First-principles data

Q: What does SOGGA give for TaNb₂Au₆Al₃ in No. 65?
A: The calculated band gap is 0.0 eV.

Task: estimate the DFT (PBEsol) result for Ag₃Ga in No. 221 (-0.8% biaxial strain in the (111) plane) (remark: without LO-TO splitting).
Answer: highest zone-center phonon frequency 179 cm⁻¹

Q: What does r2SCAN meta-GGA give for TiCoRhCu in No. 216?
A: The density is 8.800 g/cm³, the mean distance to the nearest neighbour is 2.558 Å, the lattice constant a is 5.908 Å and the mean distance from the Rh site to its 8 nearest neighbours is 2.558 Å.

Q: What does MACE-MPA-0 (machine-learned potential) give for LaHf2Zn3In6 in C2/m (remark: without LO-TO splitting)?
A: The highest zone-center phonon frequency is 190 cm⁻¹.

Task: estimate the DFT-LDA result for cubic cadmium selenide in No. 216.
Answer: volume 27 Å³ per atom
In the lab, CdSe (P63mc) shows a volume of 28.05 Å³/atom (diffraction).

Q: What does HSE06 hybrid DFT give for ordered CdSe₀.₂₅S₀.₇₅ in No. 215?
A: The energy of mixing from CdS and CdSe in the F-43m structure is 4.741 meV/atom.

Q: What does r2SCAN meta-GGA give for YZrAl₆ in No. 187?
A: The density of states within about 0.2 eV of the Fermi level is 0.188 states/eV per atom.

Task: estimate the DFT (PBEsol) result for Sc₃Pt₂In in No. 123.
Answer: density of states within about 0.2 eV of the Fermi level 0.702 states/eV per atom, Drude plasma energy (mean over directions) 5.145 eV, Drude plasma energy (in the basal plane) 5.357 eV, Drude plasma energy (along c) 4.692 eV, resistivity times mean free path, ρλ (mean over directions) 10.37 10⁻¹⁶ Ω m² and resistivity times mean free path, ρλ (in the basal plane) 9.772 10⁻¹⁶ Ω m²